Simulation summary

We ran DFT-PBEsol on CGe2 (space group C2221, no. 20) and found that its calculated band gap is 0.00 eV.

When beta-Cl3NY2 (+2.4% uniaxial strain along [010]) is calculated with DFT (r2SCAN), the lattice constant a is 15.60 Å, the lattice constant b is 3.917 Å, the lattice constant c is 10.46 Å, the density is 3.576 g/cm³, the mean distance to the nearest neighbour is 2.510 Å and the shortest distance from N to its first shell of neighbours is 2.233 Å.

When the strontium hafnium niobium selenide Sr2HfNbSe6 (space group P4/mmm, no. 123) is calculated with DFT (r2SCAN), the energy of formation is -1.46 eV/atom.

When the Pt-In compound Pt6In (space group R-3, no. 148) is calculated with DFT-PBEsol (remark: without LO-TO splitting), the top optical phonon is 176 cm-1.

When the Sc-Zr-Co compound ScZr5Co6 (space group Immm, no. 71) (spins ferromagnetic) is calculated with DFT (r2SCAN), the net moment is 0.44 μB/atom.

When the Y-Cu-Al-Ga compound YCu2AlGa (space group I4mm, no. 107) is calculated with vdW-DF2, the energy of formation is -0.38 eV/atom.

When the Li-Zn compound Li3Zn (space group Fm-3m, no. 225) is calculated with GW (G0W0 from PBEsol), the calculated band gap is 0.00 eV.

We ran DFT (r2SCAN) on the indium vanadium fluoride In2VF6 (space group C2/m, no. 12) (spins alternating (110) planes) (remark: doubtful: it includes the strain energy of another functional's geometry) and found that its energy relative to the ferromagnetic start is -42.24 meV per V atom.

When LaLiCdAs2 (space group P3m1) is calculated with hybrid DFT (HSE06), the calculated band gap is 1.27 eV.

We ran DFT-PBEsol on the Sr-Cd-Zn compound SrCd6Zn4 (space group P-6m2, no. 187) and found that its lowest optical phonon at the zone centre (negative if imaginary) is 32.48 cm⁻¹.

When NbSiSe (space group P4/nmm) (+0.8% biaxial strain in the (001) plane) is calculated with rev-vdW-DF2, the volume is 18.5 Å³/atom.

We ran DFT (r2SCAN) on cesium hexafluororhenate(IV) (space group P-3m1, no. 164) (-1.5% biaxial strain in the (0001) plane) and found that its net moment is 0.33 μB/atom.

We ran DFT (r2SCAN) on BaCuPSe4 (space group I-4, no. 82) and found that its bulk modulus is 29 GPa.

When ordered Sn0.25Ge0.75Se0.75Te0.25 (space group Pm, no. 6) (+3.38% shear strain between [010] and [100]) is calculated with r²SCAN+rVV10, the mean distance to the nearest neighbour is 2.619 Å, the shortest distance from Sn to its first shell of neighbours is 2.786 Å and the longest distance from Sn to its first shell of neighbours is 2.917 Å.

When CuFeO3SeSr2 (space group P4/nmm, no. 129) is calculated with DFT-PBEsol, the volume is 15.0 Å³/atom.

When Y2AsBi (space group P4/mmm) is calculated with DFT (LDA), the volume is 26.3 Å³/atom.

We ran DFT (r2SCAN) on SrCd5 (space group F-43m) and found that its lowest optical phonon at the zone centre (negative if imaginary) is 41.21 cm⁻¹.

We ran DFT (r2SCAN) on the yttrium iridium boride YIr2B2 (space group Fddd, no. 70) and found that its energy of formation is -0.85 eV/atom.

We ran hybrid DFT (HSE06) on the barium cadmium bismuth bromide BaCdBiBr (space group P4/nmm, no. 129) and found that its density of states within about 0.2 eV of the Fermi level is 0.079 states/eV per atom.

When the U-Hg compound UHg2 (space group P6/mmm, no. 191) (+3.6% biaxial strain in the (0001) plane) is calculated with DFT-PBEsol, the strain normal to the (0001) plane is -2.350 %.

When the Al-Ga-Sn-Bi compound AlGaSnBi2 (space group P4/nmm, no. 129) is calculated with PBEsol+D3(BJ) (remark: doubtful: it includes the strain energy of another functional's geometry), the energy of formation is 0.11 eV/atom.

We ran rVV10 on C10H3Br2Cl2IN2 (space group P1, no. 1) (at 2 GPa) and found that its volume is 14.5 Å³/atom. In experiments on C10H3Br2Cl2IN2 (P1) at ambient pressure, the volume is 16.71 Å³/atom (110 K, diffraction).

When C4Ga4Si (space group P63mc, no. 186) (-0.75% biaxial strain in the (0001) plane) is calculated with DFT (r2SCAN), the hole mass (harmonic mean over directions) is 0.479 m_e and the mean in-plane stress, positive in tension is -3.544 GPa.

When the calcium bismuth oxide Ca4Bi2O (space group I4/mmm, no. 139) is calculated with DFT (r2SCAN), the volume is 26.6 Å³/atom.